Simulation summary

With DFT (PBEsol), we obtain for Cu (Im-3m) a volumetric mass density of 9.260 g cm⁻³, a nearest-neighbor distance averaged over all atoms of 2.455 Å, an a of 2.835 Å and an average Cu-site bond length (8 nearest neighbors) of 2.455 Å. As measured, Cu (fc cubic, Fm-3m) has a density of 8.96 g/cm³ (293 K).
With DFT (PBEsol), we obtain for TiO2 (P4_2/nmc, tetragonal) (remark: without LO-TO splitting) a highest optical phonon frequency at Γ of 674 cm-1. When TiO2 (rutile, P42/mnm) is measured, the highest zone-centre phonon is 826 cm⁻¹ (B2g, highest Raman-active mode).
With r2SCAN meta-GGA, we obtain for AgHfS2 (R3m, rhombohedral) a formation enthalpy of -1.1 eV per atom.
With DFT (PBEsol), we obtain for EuCdZnP2 (P3m1, trigonal) (under biaxial strain of +3% in the (11-20) plane, other dimensions fixed) a nearest-neighbor distance averaged over all atoms of 2.632 Å, a smallest first-neighbour distance of zinc of 2.512 Å and a longest Zn–X distance (X = first-shell neighbor) of 2.804 Å.
Calculations on Hf2NbNiSi4 (Pm, monoclinic) with DFT (PBEsol) yield an electronic density of states near the Fermi level (within about 0.2 eV) of 0.441 states/eV per atom.
Calculations on WCo5 (P2/m, monoclinic) (at the lattice parameters of WMo5) with DFT (PBEsol) yield an electronic density of states near the Fermi level (within about 0.2 eV) of 1.911 states/eV per atom, a spin polarization near the Fermi level of -68.30 % and a maximum local spin moment of 2.029 Bohr magnetons.
With MACE-MPA-0 (machine-learned potential), we obtain for PtNiSi2 (Pmn2_1, orthorhombic) (+1.5% strain applied along the [010] axis) a cell volume per atom of 14 A^3/atom.
With DFT (PBEsol), we obtain for Hf2Nb2Mo2C5 (Cm, monoclinic) (biaxially strained by +1.6% in the (001) plane) a computed E_gap of 0.0 eV.
With MACE-MPA-0 (machine-learned potential), we obtain for CoPd2Ni (P4/mmm, tetragonal) a cell volume per atom of 13 A^3/atom.
Calculations on CoNi4Si10 (C2/m, monoclinic) (biaxially strained by +1% in the (001) plane) with MACE-MPA-0 (machine-learned potential) yield a total energy per atom referenced to zero strain of 1.779 meV atom⁻¹ and a mean in-plane normal stress in the tension-positive convention of 2.119 GPa.
Calculations on PbSeO4 (C2/c, monoclinic) with SevenNet-l3i5 (machine-learned potential) yield a cell volume per atom of 17 A^3/atom. Experimentally, PbSeO4 (Pnma) has a volume of 14.37 Å³/atom (diffraction).
With r2SCAN meta-GGA, we obtain for In4GaP5 (Imm2, orthorhombic) (-2.4% strain applied along the [001] axis) an orientationally averaged effective hole mass (harmonic average) of 0.197 m₀, a total energy per atom referenced to zero strain of 2.956 meV atom⁻¹ and a uniaxial normal stress (compression negative) of -1.540 GPa.